Computed values

tau-MnAl by DFT (r2SCAN) → bulk elastic modulus 97 GPa
Sc2SBr2 (R-3m) by r2SCAN+D4 → bulk elastic modulus 33 GPa
Ti2NbSn (Fm-3m) by DFT (PBEsol) → bulk elastic modulus 146 GPa
Zr3AlN (Pm-3m) by DFT (r2SCAN) → bulk elastic modulus 151 GPa
CrTiVS4 (Cm) by DFT (r2SCAN) → bulk elastic modulus 77 GPa
KRh2As2 (I4/mmm) by r2SCAN+rVV10 → bulk elastic modulus 57 GPa
OsSbS (P21/c) by r2SCAN+rVV10 → bulk elastic modulus 165 GPa
half-Heusler ZrCoSb by DFT (r2SCAN) → bulk elastic modulus 146 GPa [observed: bulk modulus 135 GPa]
Nb3AlC2 (P6_3/mmc) by DFT (r2SCAN) → bulk elastic modulus 213 GPa
HgGa4As4Se (Imm2) by r2SCAN+rVV10 → bulk elastic modulus 69 GPa
Cu3TaTeS3 (R3m) by r2SCAN+rVV10 → bulk elastic modulus 46 GPa
Zn2BeO3 (Imm2) by r2SCAN+rVV10 → bulk elastic modulus 171 GPa
Mg5RhPb (P4/mmm) by DFT (r2SCAN) → bulk elastic modulus 55 GPa
ZrMoAl (Imma) by DFT (r2SCAN) → bulk elastic modulus 154 GPa
Sc2Ni2Zn (P4/mbm) by DFT (r2SCAN) → bulk elastic modulus 107 GPa
Ti5Ir (Cmmm) by r2SCAN+D4 → bulk elastic modulus 139 GPa
ZrCr2 (Cmcm) by DFT (r2SCAN) → bulk elastic modulus 81 GPa [observed: ZrCr2 (C15, Fd-3m): bulk modulus 162 GPa]
ScCo2Sn (Fm-3m) by DFT (r2SCAN) → bulk elastic modulus 127 GPa
KAg3Zn2 (Cmcm) by DFT (r2SCAN) → bulk elastic modulus 47 GPa
Bi3O2S3 (C2/m) by DFT (r2SCAN) → bulk elastic modulus 61 GPa
CaAuO2 (C2/m) by DFT (r2SCAN) → bulk elastic modulus 105 GPa
Fe3Sn7 (Im-3m) by DFT (r2SCAN) → bulk elastic modulus 59 GPa
Mg3In (R-3m) by DFT (r2SCAN) → bulk elastic modulus 45 GPa
ScAgGe (P-62m) by DFT (r2SCAN) → bulk elastic modulus 103 GPa
orthorhombic Sr2Si (Pnma) by DFT (r2SCAN) → bulk elastic modulus 31 GPa
TmTaB4 (Pbam) by DFT (r2SCAN) → bulk elastic modulus 223 GPa
KTlGeSe3 (C2/m) by r2SCAN+rVV10 → bulk elastic modulus 20 GPa
ThRe2SiC (Cmcm) by DFT (r2SCAN) → bulk elastic modulus 231 GPa
Hf2TaGe2 (P4/mbm) by DFT (r2SCAN) → bulk elastic modulus 165 GPa
AgHg2InSe4 (Cm) by DFT (r2SCAN) → bulk elastic modulus 45 GPa
Sc3MgCu4 (R-3m) by DFT (r2SCAN) → bulk elastic modulus 90 GPa
Zr6N2H (Pnnm) by DFT (r2SCAN) → bulk elastic modulus 142 GPa